DFT results

According to DFT-PBE, vanadium-gallium (Fm3̄m) has a largest atomic magnetic moment of 1.24 μ_B, a magnetisation μ0M of 0.00 T, a magnitude of the spin polarization at the Fermi level of 0.0 % and an energy advantage of parallel spin alignment over the best alternative arrangement of -48 meV per magnetic atom.
According to DFT-r2SCAN, CuSnF6 (P-1) has a transport spin polarization for the optimal current direction of 0.0 %, a maximum altermagnetic spin splitting of 0.00 eV and a mean altermagnetic band splitting of 0.000 eV.
At the r²SCAN+rVV10 level, CsFeNbO₄ (I4̄) shows a mass per unit volume of 3.95 g cm⁻³ and an energy of cohesion of 5.67 eV/atom.
According to DFT-r2SCAN, MnSnF₆ (R3̄) has a mean atomic volume of 14.4 A^3/atom. In the lab, MnSnF6 (R-3) shows a volume of 14.93 Å³/atom (diffraction).
According to r²SCAN+rVV10, U2AsP (R-3m) has a mass per unit volume of 10.16 g cm⁻³, an energy above the lowest-energy combination of other phases of 2 meV atom⁻¹, an energy of cohesion of 5.87 eV/atom and a total density of states (TDOS) at EF of 0.61 per eV per atom.
According to DFT-r2SCAN, Th₆PdSi₂ (I4/mcm) has a mean atomic volume of 26.8 A^3/atom.
At the r²SCAN+rVV10 level, HgFe₂Se₄ (Fd3̄m) shows a mean atomic volume of 22.8 A^3/atom.
At the DFT-r2SCAN level, NaGaH3 (C2/m) shows a mean reaction energy for full H₂ release of 0.38 eV per molecule and a total releasable H₂ content by weight of 3.16 %.
According to HSEsol, MgZnBe₄N₄ (R3m) has a formation energy per atom of -0.98 eV/atom.
According to DFT-r2SCAN, KCo₂Se₂ (I4/mmm) has a formation energy per atom of -0.60 eV/atom.
According to DFT-HSE06, K₂La₂O₂Br₅ (I4/mmm) has a calculated band gap of 2.39 eV.
According to DFT-HSE06, Ba₄Ta₂O₉ (P3̄m1) has a calculated min. direct gap of 5.00 eV, a mass per unit volume of 6.95 g cm⁻³ and an energy above the lowest-energy combination of other phases of 37 meV atom⁻¹.
According to PBEsol, quasi-harmonic to first order, Ta4W3 (I4/mmm) has an αL (directional mean, 300 K, PBEsol) of 5.6 ×10⁻⁶ K⁻¹, an average αL (PBEsol, 300–1000 K) of 6.0 ×10⁻⁶ K⁻¹, a GGA-PBEsol mean Grüneisen coefficient at 300 K of 1.73 and an αV BT (300 K, PBEsol) of 4.22 MPa/K.
At the r²SCANh level, MgBe₂N₂ (P3̄m1) shows a calculated min. direct gap of 6.68 eV and a mass per unit volume of 3.11 g cm⁻³.
According to DFT-PBE, NdTaO4 (C2/c) has a mean atomic volume of 13.6 A^3/atom. In experiments on NdTaO4 (C2/c), the volume is 13.12 Å³/atom (diffraction).
According to DFT-PBE, Na₃BiO₃ (R3m) has a net magnetization of 0.00 μ_B/atom.